ordered PdGe0.5Si0.5 in P4/mmm
functional: DFT (PBE)
volume: 15.4 Å³ per atom

Pb2ZrSnO6 in Fm-3m, at 5 GPa
functional: DFT (PBEsol)
volume: 13.4 Å³ per atom

Ta6NbC7 in R-3m, -1% biaxial strain in the (0001) plane
functional: DFT (PBEsol)
volume: 10.8 Å³ per atom

4H-carborundum
functional: r2SCAN meta-GGA
volume: 10.3 Å³ per atom
expt.: SiC (R3m): volume = 10.33 Å³/atom (diffraction)

lutetium nickel borocarbide in I4/mmm, -1.5% biaxial strain in the (001) plane
functional: CHGNet 0.3.0 (machine-learned potential)
volume: 10.3 Å³ per atom

SnReS2Se2 in P3m1, +0.5% biaxial strain in the (0001) plane
functional: PBE+D3(BJ)
volume: 21.1 Å³ per atom

Zr4HfSe10 in Immm
functional: DFT (PBEsol)
volume: 22.9 Å³ per atom

In3NPAs in Cm
functional: PET-OMAD-S (machine-learned potential)
volume: 22.4 Å³ per atom